1. cubic vanadium monocarbide, +2% biaxial strain parallel to (001): GFN1-xTB (tight binding) mean atomic volume 9 Å³/atom; vs measured: unstrained VC (Fm-3m): volume 9.14 Å³/atom (diffraction)
2. tetragonal InYN<sub>2</sub> (space group P4/mmm): DFT (LDA) (remark: doubtful) mean density of states in a window of roughly ±0.2 eV centred on E<sub>F</sub> 0.050 states/eV per atom
3. trigonal GaIn<sub>2</sub>As<sub>3</sub> (space group P3m1): HSEsol calculated energy gap 0.3 eV
4. BiSbTe<sub>3</sub>, two-dimensional crystal, under an in-plane biaxial strain of +1.5%: DFT (PBEsol) average distance from each atom to its closest neighbor 3.047 Å, vertical distance between the top and bottom atoms 7.308 Å, shortest Bi–neighbor distance in the first coordination shell 3.045 Å, d<sub>max</sub> from Bi to its first coordination shell 3.229 Å
5. hexagonal AlBN<sub>2</sub> (space group P-6m2), pressure: 4 GPa: GW (G0W0 from LDA) calculated smallest direct gap 3.331 eV
6. trigonal Mg<sub>2</sub>Ba<sub>2</sub>Li<sub>2</sub>O<sub>5</sub> (space group P-3m1): rigid-ion Morse (force field) softest optical mode frequency at q = 0 (negative if unstable) 71.69 cm⁻¹
7. tetragonal lithium aluminum bromide (space group P-4m2): revPBE+D3(BJ) mean atomic volume 24 Å³/atom
8. trigonal Al<sub>4</sub>Ir<sub>2</sub>Ru<sub>2</sub>Mo (space group P3m1), ε_[0001] = -1.5%, uniaxial: DFT (LDA) mean density of states in a window of roughly ±0.2 eV centred on E<sub>F</sub> 0.778 states/eV per atom, strain energy 0.990 meV/atom, longitudinal stress in uniaxial tension (+) or compression (−) -1.070 GPa